| compound | space group | functional | remark | volume [Å³ per atom] | expt. |
|---|---|---|---|---|---|
| NbW3Se2S6 | Pm | r2SCAN+D3(BJ) | - | 19.2 | - |
| dibismuth tritelluride | R3̄m, #166 | PBE+D3(BJ) | - | 33.6 | volume 33.87 Å³/atom (diffraction) |
| BaSrZr₂O₆ | Fm3̄m, #225 | MACE-MPA-0 (machine-learned potential) | - | 15.1 | - |
| TiMo₃CN | Imm2, #44 | MACE-MPA-0 (machine-learned potential) | - | 12.3 | - |
| Al3P2As | P3m1 | PBE | - | 21.8 | - |
| MnCoPdNi | Pmm2 | PBEsol | - | 12.2 | - |
| WC-type niobium(III) nitride | - | PBE | - | 10.9 | volume 10.44 Å³/atom (diffraction) |
| ScTlS₂ | P6₃/mmc, #194 | PET-OMAD-S (machine-learned potential) | - | 22.2 | - |
| dialuminum trisulfide | R3̄c, #167 | r2SCAN+rVV10 | - | 17.1 | - |
| HfZrTi₄N₆ | C2, #5 | LDA | - | 10.0 | - |
| TiGeSi | F222, #22 | PET-OMAD-S (machine-learned potential) | - | 14.6 | - |
| InGaSTe | P6̄m2, #187 | PBE+D3(BJ) | - | 28.0 | - |
| NiCuAl | Imm2 | PBE | - | 12.2 | - |
| carbon | R3̄m, #166 | optB88-vdW | doubtful: the cell's symmetry or starting geometry may have kept it from a lower structure | 9.0 | C (Fd-3m): volume 5.67 Å³/atom (diffraction) |
| ZrTiV₂Si₈ | C222, #21 | PBEsol | - | 13.7 | - |
| monoclinic hafnium(IV) oxide | - | PET-MAD-S 1.6 (machine-learned potential) | - | 11.6 | volume 11.53 Å³/atom (diffraction) |
| strontium zinc tungstate | Fm3̄m, #225 | r2SCAN | - | 12.6 | volume 12.59 Å³/atom (diffraction) |
| zinc-blende carborundum | - | CHGNet 0.3.0 (machine-learned potential) | - | 10.5 | volume 10.35 Å³/atom (diffraction) |
| NiCu₂Au | P2/m, #10 | PET-OMat-S (machine-learned potential) | - | 13.2 | - |
| NaTlGa₂Te₄ | I422, #97 | PBEsol | - | 28.5 | - |
| CoCuAl₂ | P4/mmm, #123 | PBEsol | - | 12.1 | - |
| In₂Ga₃AlSb₃As₃ | Cm, #8 | PBE+D3(BJ) | - | 27.8 | - |
| Ca₂ZnCdO₄ | P4̄2m, #111 | PBE | - | 16.0 | - |
| Ga₂AlAs₃ | Cc, #9 | PBEsol | - | 22.8 | - |
| SnHf₂SiO₈ | Imm2, #44 | SevenNet-l3i5 (machine-learned potential) | - | 11.5 | - |
| Zn₂CdO₃ | Cmc2₁, #36 | SevenNet-l3i5 (machine-learned potential) | - | 13.8 | - |
| InB2Sb3 | Imm2 | PET-OMAD-S (machine-learned potential) | - | 22.2 | - |
| TaBi | I4₁md, #109 | PBE | - | 23.2 | - |
| MgZnPI | P3m1, #156 | MACE-MPA-0+D3(BJ) (machine-learned potential) | - | 26.4 | - |
| ZrTiSiGe | P2₁/m, #11 | PET-OMat-S (machine-learned potential) | - | 17.0 | - |
| aluminum orthotantalate | C2/m, #12 | PBE | - | 12.1 | volume 11.73 Å³/atom (diffraction) |
| CsCl-type AlCo | - | r2SCAN+rVV10 | - | 11.2 | - |